According to r2SCAN, LaPd2Si2 in I4/mmm has a lattice constant a of 4.294 Å and a lattice constant c of 9.9238 Å. When LaPd2Si2 (I4/mmm) is measured, a = 4.284, c = 9.862 Å (ThCr2Si2-type tetragonal, powder X-ray diffraction).
At the CCSD(T)//PBE0-D3(BJ) level, the gas-phase reaction GaH2F → GaH + HF (remark: not checked against measurements) shows a reaction enthalpy at 298 K of 147.7 kJ/mol.
At the ωB97M-V/SMD//B3LYP-D4 with 12 explicit outer waters level, the [In(C2H4N4)(H2O)5]³⁺ complex in water (octahedral, singlet, ligand bound by 1 ring N, protonated at ring N; ligand, in any protonation state: 3-amino-1,2,4-triazole) shows a total intrinsic atomic orbital charge on the outer waters of 0.85 e.
According to r2SCAN+rVV10, a C atom (bonded to O and Ru) of intact adsorbed tricarbonyl(2,3-dimethylbutadiene)ruthenium on Mo(110)-(2×1) with 0.5 ML of O in threefold hollow sites (coverage 0.89 per nm²) (remark: at best metastable, as a reacted form is lower) has a bond length C-O of 1.14 Å, a bond length C-Ru of 1.86 Å and a height above the adsorbate-free surface's top heavy atom of 2.3 Å.
According to HSE06, a vacancy of Hf in monoclinic HfO2 in P21/c (net spin 0 μB at charge -2 and 1 μB at charge -3, in a metastable form at charge -2) (remark: one charge is never the lowest (negative U); the carrier changes its orbital on the way; one vibration describes it poorly; the host also self-traps holes; from an extrapolated curve; such barriers missed their lab check, and real ones can be far lower) has a Marcus capture barrier (hole capture at charge -3) of 0.21 eV.
At the transition-state theory on ωB97M-V//r2SCAN+rVV10 level, the reaction O-H* + AlMe2(OiPr) → O-AlMe(OiPr)* + CH4 (AlMe2(OiPr) = isopropoxodimethylaluminium) at a full inhibitor layer of aniline (bound by aniline + OH* → C6H6N* + H2O; 4.5 per nm²), less one molecule per cell, on amorphous Al2O3 surface bearing 7.2 OH groups per nm² (1.11 nm² cell, gas at 10 Pa) (remark: not checked against measurements; an unconfirmed saddle; one patch of a glass that a learned potential made; other bonds change too; the slab has a lower form; with estimated vibrations) shows a Arrhenius activation energy of the reaction from the adsorbed state (250 °C) of 0.58 eV, a log10 of the rate constant of the reaction from the adsorbed state in s⁻¹ (250 °C) of 6.9, a log10 of the reverse rate constant in s⁻¹ (250 °C) of 1.4 and a log10 of the reaction probability per collision (250 °C) of -5.4.
At the r2SCAN on r2SCAN+rVV10 geometries level, a Cl atom (bonded to B; one of 3 alike) of intact adsorbed BCl3 on dried amorphous SiO2 substrate with exposed, strained silicon sites and 1.4 × 10¹⁴ free OH groups per cm² (coverage 0.69 per nm²) (remark: one small patch, and a learned potential made the glass; the surface is metastable, as it has a lower form; at best metastable, as a reacted form is lower) shows a Bader charge of Cl (ground state) of -0.71 e, a Bader charge of Cl (with the core hole, counting its charge) of 0.04 e, an adsorbate's gain of Bader electrons with the core hole (which overstates the charge transfer) of 0.09 and a range of the initial-state Cl 2p3/2 shifts over the like atoms (highest less lowest) of 0.28 eV.
According to PBEsol on r2SCAN+rVV10 geometries, a free-standing (101) slab of tetragonal (P42/nmc) ZrO2 with 5 cation layers (indexed on a 3.6 × 3.6 × 5.2 Å cell, with 3 HCl taken up on each face per 45 Å² cell) (remark: not checked against measurements) has a surface energy (mean of both faces, relative to the crystal and free HCl at 0 K) of -0.20 J/m2, an energy relative to the bulk monoclinic (P21/c) phase and free HCl at 0 K of 22.3 meV per cation, an energy of the crystal that it was cut from relative to the bulk monoclinic (P21/c) phase of 78.7 meV per cation and an energy change from the bare film (per HCl taken up, negative if favorable) of -1.315 eV.